Computed values

IrRh₂Ga₃ (space group P4/mmm) / DFT (PBEsol) / density of electronic states g(E) within roughly 0.4 eV on either side of the Fermi level: 0.419 states/eV per atom / arithmetic mean of the Voigt and Reuss shear moduli: 68.79 GPa / Hill-averaged Young's modulus: 187.1 GPa / single-crystal elastic constant C11: 304.3 GPa / single-crystal elastic constant C12: 181.2 GPa / single-crystal elastic constant C13: 184.2 GPa
Cs2BiSbS4 (space group P3m1), 3 + 3 superlattice / DFT (PBEsol) / E_f: -0.8 eV/atom
Ti₄Co (space group I4/m) / DFT (PBEsol) / V/N: 15 Å³ per atom
PtCu3 (space group Pm-3m) / vdW-DF-cx (remark: doubtful: it includes the strain energy of another functional's geometry) / E_f: -0.1 eV/atom [measured: formation enthalpy -43.19 kJ/mol (powder, direct synthesis calorimetry)]
CrCu₃ (space group Pm-3m) / DFT (r2SCAN) (remark: not the ground state) / density of electronic states g(E) within roughly 0.4 eV on either side of the Fermi level: 0.425 states/eV per atom / spin polarisation in the vicinity of the Fermi level: -1.38 % / maximum spin magnetic moment on a single atom: 3.742 Bohr magnetons
MoPt₃ (space group Pm-3m) / SevenNet-l3i5 (machine-learned potential) / E_f: -0.2 eV/atom
ordered Hf₀.₅Ti₀.₅I₂.₅Br₀.₅ (space group Amm2), 2 + 2 superlattice / rev-vdW-DF2 / density: 5.581 g/cm^3 / avg. NN distance r_NN: 2.759 angstrom / lattice parameter along the a axis: 12.67 angstrom / lattice constant b: 12.50 angstrom / cell parameter along the c axis: 7.069 angstrom / average bond length from Ti to its 7 closest atoms: 2.814 angstrom
Ca₂In₂S₅, free-standing 2D crystal / HSE12 (remark: doubtful: the run may have ended in a false, metastable or unconverged electronic or spin state) / calculated smallest direct gap: 2.184 eV
TiS (titanium monosulfide) (space group P6₃/mmc) / OFR2 / density of electronic states g(E) within roughly 0.4 eV on either side of the Fermi level: 0.632 states/eV per atom
ordered Pd₂AgAl₀.₅Ga₀.₅ (space group Pmmm), 1 + 1 superlattice / WC / calculated energy gap: 0.0 eV
ordered Ba₀.₇₅Sr₀.₂₅CaSn (space group Pm) / DFT (PBEsol) / E_f: -0.7 eV/atom
Ge4SPoTe2 (space group Fmm2) / hybrid DFT (HSE06) (remark: doubtful: it includes the strain energy of another functional's geometry) / E_f: 0.0 eV/atom